Simulation summary

Cu3Au-type PdAu₃ by GGA-PBEsol => unit-cell edge length a 4.028 Å
Li₂In₂SiS₆ (Cc) by SCAN => unit-cell edge length a 12.153 Å, unit-cell parameter b 7.053 Å, c-axis lattice parameter 12.129 Å, lattice angle β 110.11 °; vs lab value: a = 12.074, b = 7.022, c = 12.08 Å (single crystal, 296 K, single-crystal diffraction, on the paper's own axes)
Cs2Ba3(P2O7)2 (P212121) by DFT-LDA => unit-cell edge length a 8.863 Å, unit-cell parameter b 9.373 Å, c-axis lattice parameter 18.405 Å; vs lab value: a = 9.017, b = 9.606, c = 18.689 Å (296 K, diffraction, on the paper's own axes)
chalcopyrite AgInTe₂ by HSE06 hybrid DFT => unit-cell edge length a 6.544 Å, c-axis lattice parameter 12.754 Å; vs lab value: a = 6.42, c = 12.59 Å (chalcopyrite, 298 K)
MoI₂ (Cmce) by GGA-PBEsol => unit-cell edge length a 16.231 Å, unit-cell parameter b 12.544 Å, c-axis lattice parameter 12.531 Å; vs lab value: a = 15.803, b = 12.562, c = 12.562 Å (diffraction, on the paper's own axes)
MoBr₃ (Pmmn) by GGA-PBEsol => unit-cell edge length a 5.991 Å, unit-cell parameter b 11.716 Å, c-axis lattice parameter 6.793 Å; vs lab value: a = 6.077, b = 11.442, c = 6.605 Å (X-ray diffraction, on the paper's own axes)
Cu3PS4 (Pmn21) by PBE0 => unit-cell edge length a 7.293 Å, unit-cell parameter b 6.341 Å, c-axis lattice parameter 6.078 Å; vs lab value: a = 7.289, b = 6.334, c = 6.083 Å (single crystal, 296 K, single-crystal XRD, on the paper's own axes)
TiBr2 (P-3m1) by LAK => unit-cell edge length a 3.937 Å, c-axis lattice parameter 6.270 Å; vs lab value: a = 3.629, c = 6.492 Å (CdI2 type)
defect chalcopyrite CdIn₂Te₄ by AM05 => unit-cell edge length a 6.305 Å, c-axis lattice parameter 12.520 Å; vs lab value: a = 6.205, c = 12.4 Å (thiogallate)
LiNO3 (R-3c) by HSE06 hybrid DFT => unit-cell edge length a 4.693 Å, c-axis lattice parameter 15.287 Å; vs lab value: a = 4.692, c = 15.215 Å (single crystal, single-crystal X-ray diffraction)
B2 ZrRu (Pm-3m) by GGA-PBEsol => unit-cell edge length a 3.231 Å; vs lab value: a = 3.253 Å (diffraction)
MnP-type PtGe (Pnma) by GGA-PBEsol => unit-cell edge length a 5.735 Å, unit-cell parameter b 3.710 Å, c-axis lattice parameter 6.086 Å; vs lab value: a = 5.732, b = 3.701, c = 6.088 Å (diffraction, on the paper's own axes)